Crystal, Symmetry, Theory, r2SCAN-calculated gap in the absence of spin-orbit effects [eV], expt.
Ra3CaF8, I4/mmm, DFT (r2SCAN), 6.40, -
Cu2InGaSe4, I-42m, DFT (r2SCAN), 0.11, -
CoAuS2, P2/c, DFT (r2SCAN), 0.17, -
BaLaON, R3m, DFT (r2SCAN), 1.24, -
C5H5CuN6O, P21/c, DFT (r2SCAN), 0.42, -
Li8Sb2S, Immm, DFT (r2SCAN), 1.04, -
RbSbO2, C2/c, DFT (r2SCAN), 2.56, -
LiH2PO4, Pna2_1, DFT (r2SCAN), 6.35, -
LiAlSe2, Pna21, DFT (r2SCAN), 3.81, "band gap 3.6 eV (powder, optical band gap)"
LiTlO, Pmmn, DFT (r2SCAN), 0.93, -
SrYAl3O7, Cmm2, DFT (r2SCAN), 4.96, -
BiB2O4F, P3_2, DFT (r2SCAN), 4.96, "band gap 4.43 eV (powder, 295 K, UV-Vis diffuse reflectance)"
Ag2P7, C2/m, DFT (r2SCAN), 1.14, -
C9H20Cl2O4Ti, P-1, DFT (r2SCAN), 2.98, -
AgAlBr2Cl2, P1, DFT (r2SCAN), 3.87, -
MgP2O6, C2/c, DFT (r2SCAN), 6.70, -
KAgZn2Cl6, C2/c, DFT (r2SCAN), 3.29, -
PbGaCl3, C2/m, DFT (r2SCAN), 3.19, -
C6H6CdN10O2S, P-1, DFT (r2SCAN), 3.32, -
Cs2KAu3Bi2, R-3m, DFT (r2SCAN), 1.29, -
AlHBr4, C2/c, DFT (r2SCAN), 4.39, -
AgSb(SO4)2, R-3, DFT (r2SCAN), 3.74, -
CsPd2Te3, P-3m1, DFT (r2SCAN), 0.54, -
KNa2PO3S, Cm, DFT (r2SCAN), 4.68, -